When CuLaSi [P63/mmc] is calculated with GGA-PBEsol, the phonon-limited in-plane resistivity ρab at 300 K is 37.07 micro-ohm cm, the ρph(300 K) along c is 147.8 micro-ohm cm, the dimensionless electron–phonon coupling λel-ph is 0.271 and the electron MFP at 300 K is 8.229 nm.
We ran GGA-PBEsol on AlB2-type zirconium diboride and found that its phonon-limited in-plane resistivity ρab at 300 K is 4.442 micro-ohm cm, its ρph(300 K) along c is 5.587 micro-ohm cm, its dimensionless electron–phonon coupling λel-ph is 0.113 and its electron MFP at 300 K is 51.19 nm. Measurements on it find a resistivity of 10 μΩ cm (AlB2-type hexagonal, ceramic, 300 K, four-probe ac resistivity) and a resistivity of 9.2 μΩ cm (298 K).
We ran GGA-PBEsol on NbHfC2 [I41/amd] (keeping the HfZrC2 lattice) and found that its phonon-limited in-plane resistivity ρab at 300 K is 32.00 micro-ohm cm, its ρph(300 K) along c is 50.35 micro-ohm cm, its dimensionless electron–phonon coupling λel-ph is 0.727 and its electron MFP at 300 K is 3.772 nm.
We ran GGA-PBEsol on Pt5Ca [P6/mmm] and found that its phonon-limited in-plane resistivity ρab at 300 K is 19.43 micro-ohm cm, its dimensionless electron–phonon coupling λel-ph is 0.339 and its electron MFP at 300 K is 7.909 nm.
We ran GGA-PBEsol on C15 Zn2Zr [Fd-3m] (-1% uniaxial deformation along [001]) and found that its phonon-limited in-plane resistivity ρab at 300 K is 68.82 micro-ohm cm, its ρph(300 K) along c is 69.63 micro-ohm cm and its electron MFP at 300 K is 1.737 nm.
We ran GGA-PBEsol on hexagonal close-packed zinc and found that its phonon-limited in-plane resistivity ρab at 300 K is 5.353 micro-ohm cm, its ρph(300 K) along c is 4.810 micro-ohm cm, its dimensionless electron–phonon coupling λel-ph is 0.343 and its electron MFP at 300 K is 19.98 nm. In experiments on it, the resistivity is 5.9 μΩ cm (hexagonal, single crystal, in the basal plane, 298 K), the resistivity is 6.06 μΩ cm (single crystal, along c, 298 K) and the electron–phonon coupling constant is 0.38 (hcp).
We ran GGA-PBEsol on rutile iridium oxide ((001)-plane biaxial strain: +1.6%) and found that its phonon-limited in-plane resistivity ρab at 300 K is 7.688 micro-ohm cm, its ρph(300 K) along c is 13.14 micro-ohm cm, its dimensionless electron–phonon coupling λel-ph is 0.164 and its electron MFP at 300 K is 14.76 nm. In experiments on unstrained IrO2 (rutile, P42/mnm), the resistivity is 28 μΩ cm (single crystal, in the basal plane, 300 K, resistivity) and the resistivity is 49 μΩ cm (single crystal, along c, 300 K, resistivity).
We ran GGA-PBEsol on kotulskite (palladium monotelluride) and found that its phonon-limited in-plane resistivity ρab at 300 K is 25.27 micro-ohm cm, its ρph(300 K) along c is 16.86 micro-ohm cm, its dimensionless electron–phonon coupling λel-ph is 0.641 and its electron MFP at 300 K is 5.591 nm. Experiment gives it a resistivity of 61.7 μΩ cm (NiAs-type hexagonal, single crystal, 300 K, four-probe resistivity) and an electron–phonon coupling constant of 0.7 (polycrystal, by McMillan's formula, McMillan formula from Tc and a Debye temperature of 200 K).
When rocksalt scandium monosulfide (+1.6% uniaxial deformation along [001]) is calculated with GGA-PBEsol (remark: doubtful), the phonon-limited in-plane resistivity ρab at 300 K is 29.64 micro-ohm cm. Measurements on unstrained ScS (Fm-3m) find a resistivity of 20 μΩ cm (300 K).
When BV2 [P-3m1] (keeping the CV2 lattice) is calculated with r²SCAN, the phonon-limited in-plane resistivity ρab at 300 K is 15.79 micro-ohm cm, the ρph(300 K) along c is 36.10 micro-ohm cm, the dimensionless electron–phonon coupling λel-ph is 0.438 and the electron MFP at 300 K is 4.732 nm.
We ran r²SCAN on rocksalt zirconium carbide ((001)-plane biaxial strain: +1.5%) and found that its phonon-limited in-plane resistivity ρab at 300 K is 21.00 micro-ohm cm, its ρph(300 K) along c is 19.41 micro-ohm cm, its dimensionless electron–phonon coupling λel-ph is 0.210 and its electron MFP at 300 K is 18.62 nm. In the lab, unstrained ZrC (Fm-3m) shows a resistivity of 70 μΩ cm (298 K) and a resistivity of 42 μΩ cm (298 K).
We ran GGA-PBEsol on rutile ruthenium(IV) oxide and found that its phonon-limited in-plane resistivity ρab at 300 K is 39.18 micro-ohm cm, its ρph(300 K) along c is 40.61 micro-ohm cm, its dimensionless electron–phonon coupling λel-ph is 0.930 and its electron MFP at 300 K is 4.365 nm. Experiment gives it a resistivity of 35 μΩ cm (rutile, 300 K) and a resistivity of 36 μΩ cm (along c, 295 K, AC four-probe).
We ran GGA-PBEsol on MoNbTa [I4mm] and found that its phonon-limited in-plane resistivity ρab at 300 K is 8.070 micro-ohm cm, its ρph(300 K) along c is 12.42 micro-ohm cm, its dimensionless electron–phonon coupling λel-ph is 0.462 and its electron MFP at 300 K is 7.989 nm.
When δ′-niobium nitride is calculated with r²SCAN, the phonon-limited in-plane resistivity ρab at 300 K is 19.65 micro-ohm cm, the ρph(300 K) along c is 15.68 micro-ohm cm, the dimensionless electron–phonon coupling λel-ph is 0.184 and the electron MFP at 300 K is 15.44 nm. Measurements on NbN (Fm-3m) find an electron–phonon coupling constant of 0.906 (by McMillan's formula). Measurements on NbN (cubic, Fm-3m) find a resistivity of 58 μΩ cm. Measurements on NbN (fcc, Fm-3m) find a resistivity of 78 μΩ cm.
When Ir3Mo [P-6m2] is calculated with GGA-PBEsol, the phonon-limited in-plane resistivity ρab at 300 K is 11.38 micro-ohm cm, the ρph(300 K) along c is 19.14 micro-ohm cm, the dimensionless electron–phonon coupling λel-ph is 0.431 and the electron MFP at 300 K is 5.642 nm.
We ran r²SCAN on fcc palladium (ε_biax = +2.25% in the (001) plane, all other strains zero) and found that its phonon-limited in-plane resistivity ρab at 300 K is 11.80 micro-ohm cm, its ρph(300 K) along c is 12.11 micro-ohm cm, its dimensionless electron–phonon coupling λel-ph is 0.447 and its electron MFP at 300 K is 6.702 nm. In experiments on unstrained Pd (Fm-3m), the resistivity is 10.8 μΩ cm (293 K) and the resistivity is 11 μΩ cm (bulk value).
We ran r²SCAN on ε-hafnium dihydride and found that its phonon-limited in-plane resistivity ρab at 300 K is 12.99 micro-ohm cm, its ρph(300 K) along c is 13.31 micro-ohm cm, its dimensionless electron–phonon coupling λel-ph is 0.226 and its electron MFP at 300 K is 15.63 nm.
When Pt (platinum) [Fm-3m] ((001)-plane biaxial strain: -1.5%) is calculated with GGA-PBEsol, the phonon-limited in-plane resistivity ρab at 300 K is 7.866 micro-ohm cm, the ρph(300 K) along c is 7.652 micro-ohm cm, the dimensionless electron–phonon coupling λel-ph is 0.537 and the electron MFP at 300 K is 6.072 nm. In the lab, unstrained Pt (Fm-3m) shows a resistivity of 10.5 μΩ cm (polycrystal, 293 K, handbook value), a resistivity of 10 μΩ cm (293 K) and an electron–phonon coupling constant of 0.6 (empirical, from tunnelling, Tc and specific heat).
We ran GGA-PBEsol on hcp cadmium and found that its phonon-limited in-plane resistivity ρab at 300 K is 7.267 micro-ohm cm, its ρph(300 K) along c is 9.017 micro-ohm cm, its dimensionless electron–phonon coupling λel-ph is 0.432 and its electron MFP at 300 K is 16.33 nm. In the lab, it shows a resistivity of 6.8 μΩ cm (in the basal plane, 298 K), a resistivity of 7.79 μΩ cm (hexagonal, single crystal, along c, 273 K) and an electron–phonon coupling constant of 0.38 (hcp).
We ran GGA-PBEsol on WNb2CN2 [P3m1] (remark: doubtful) and found that its phonon-limited in-plane resistivity ρab at 300 K is 29.10 micro-ohm cm, its ρph(300 K) along c is 89.47 micro-ohm cm, its dimensionless electron–phonon coupling λel-ph is 0.157 and its electron MFP at 300 K is 11.73 nm.
When anti-CdI2-type tantalum hemicarbide (at p = 9 GPa) is calculated with GGA-PBEsol, the phonon-limited in-plane resistivity ρab at 300 K is 14.23 micro-ohm cm, the ρph(300 K) along c is 11.71 micro-ohm cm, the dimensionless electron–phonon coupling λel-ph is 0.171 and the electron MFP at 300 K is 19.41 nm. As measured, Ta2C (P-3m1) at ambient pressure has a resistivity of 49 μΩ cm (293 K).
We ran GGA-PBEsol on CsCl-type RuZr (ε_biax = +3% in the (001) plane, all other strains zero) and found that its phonon-limited in-plane resistivity ρab at 300 K is 8.528 micro-ohm cm, its ρph(300 K) along c is 7.976 micro-ohm cm, its dimensionless electron–phonon coupling λel-ph is 0.191 and its electron MFP at 300 K is 27.71 nm.
When ZrNb2C3 [P-3m1] (keeping the Hf2ZrC3 lattice) is calculated with GGA-PBEsol, the phonon-limited in-plane resistivity ρab at 300 K is 36.38 micro-ohm cm, the ρph(300 K) along c is 35.61 micro-ohm cm, the dimensionless electron–phonon coupling λel-ph is 0.803 and the electron MFP at 300 K is 3.468 nm.